Calculated properties

Crystal & Space group & System & experiment & Functional & Remark & Result \\
\hline
rock-salt indium nitride & Fm$\bar{3}$m & at p = 12 GPa & InN (P63mc) at ambient pressure: volume = 15.39 Å³/atom (diffraction) & SevenNet-0 (machine-learned potential) & - & mean atomic volume 12.3 Å³/atom \\
Al2SeS & P3m1 & at 4.5 GPa & - & DFT-LDA & - & mean atomic volume 20.2 Å³/atom \\
GaFeO3 & R3c & on the lattice of InFeO3 & unstrained GaFeO3 (Pna21): ordered moment = 4.5 μB (for Fe, Fe2 site) & DFT (PBEsol) & - & largest atomic spin magnetic moment 4.010 μ_B \\
YScInN$_3$ & P3m1 & - & - & GW (G₀W₀@PBE) & - & theoretical lowest direct bandgap 2.867 eV \\
GaBAsSb & Pmm2 & - & - & PET-OMat-S (machine-learned potential) & - & bulk modulus 73 GPa \\
CuAu-ordered Ga2SbAs & P-4m2 & - & GaAs0.5Sb0.5 (alloy, F-43m): band gap = 0.81 eV & hybrid DFT (HSE06) & - & theoretical lowest direct bandgap 0.443 eV \\
CdZrN$_2$ & R$\bar{3}$m & - & - & DFT (PBE) & - & frequency of the lowest Γ-point optical mode (negative values denote imaginary frequencies) 66.16 1/cm \\
GeCr2SiTe6 & R3 & - & - & r2SCAN+rVV10 & - & net magnetic moment μ 0.60 μ_B/atom \\
D022 tantalum trialuminide & - & - & density = 7.02 g/cm³ (given as specific gravity), a = 3.842, c = 8.553 Å (D022) & DFT (PBE) & - & density ρ 6.802 g/cc; average nearest-neighbor distance ⟨d$_{NN}$⟩ 2.731 Å; lattice constant a 3.862 Å; cell length c 8.574 Å; mean bond length between the Ta site and its 12 nearest neighbours 2.834 Å \\
zirconium titanate & Cmmm & +2% axial strain in the [100] direction & - & DFT (PBEsol) & - & mean atomic volume 11.6 Å³/atom \\
Mo2SeS3 & - & sheet & - & DFT-LDA & - & m$_e$* 0.52 m_0 \\
Ti$_2$SiGe$_3$ & Pc & - & - & DFT (PBE) & - & DOS within ~0.4 eV of E$_F$ 0.375 states/eV per atom; total-energy difference E − E(ordered C2) -4.086 meV per atom \\
strontium stannate & Cmcm & - & SrSnO3 (Pnma): volume = 13.07 Å³/atom (diffraction) & PBEsol+D3(BJ) & - & mean atomic volume 12.9 Å³/atom \\
magnesium hafnate & P4mm & - & - & DFT (PBEsol) & doubtful: the cell is unstable against strain in DFT & C$_{11}$ 223.8 GPa; C$_{12}$ 29.57 GPa; C$_{13}$ 96.41 GPa; C$_{33}$ 120.1 GPa; C$_{44}$ -90.29 GPa \\
Ta$_2$WCrN$_2$ & P4mm & - & - & DFT (PBE) & - & theoretical bandgap energy 0.00 eV \\
α-lead tin fluoride & - & - & - & rVV10 & doubtful & orientationally averaged effective hole mass (harmonic average) 2.135 m_0 \\